{"formula": "SrNb2Se4", "sg": "#57", "xc": "r2SCAN+rVV10", "mean atomic volume [Å³ per atom]": 23.8}
{"formula": "ScNbC2", "sg": "#141", "xc": "r²SCAN", "mean atomic volume [Å³ per atom]": 11.7}
{"formula": "Sr4PtBO3N", "sg": "#129", "xc": "r2SCAN+rVV10", "mean atomic volume [Å³ per atom]": 16.2}
{"formula": "Cu3B7O12", "sg": "F-43c", "xc": "r2SCAN+U", "mean atomic volume [Å³ per atom]": 10.7}
{"formula": "InBF4", "sg": "Pnma", "experimental value": "volume 16.09 Å³/atom (diffraction)", "xc": "r2SCAN+rVV10", "mean atomic volume [Å³ per atom]": 14.8}
{"formula": "Hg3CdTe2S2", "sg": "C2", "xc": "r2SCAN+rVV10", "mean atomic volume [Å³ per atom]": 29.7}
{"formula": "Rb4Sc14Se14S7", "sg": "#12", "xc": "r²SCAN", "mean atomic volume [Å³ per atom]": 24.8}
{"formula": "Zr6B4AsN3", "sg": "#194", "case": "spin-restricted", "xc": "r²SCAN", "mean atomic volume [Å³ per atom]": 12.3}
{"formula": "Ru2ZnAl2", "sg": "#107", "xc": "r²SCAN", "mean atomic volume [Å³ per atom]": 13.4}
{"formula": "Cu2MgAl3PS5", "sg": "#81", "xc": "r²SCAN", "mean atomic volume [Å³ per atom]": 19.4}
{"formula": "NaTi2(AsO4)3", "sg": "R-3c", "xc": "r²SCAN", "mean atomic volume [Å³ per atom]": 14.1}
{"formula": "NdPt4In", "sg": "#20", "case": "spin-restricted", "xc": "r²SCAN", "mean atomic volume [Å³ per atom]": 18.7}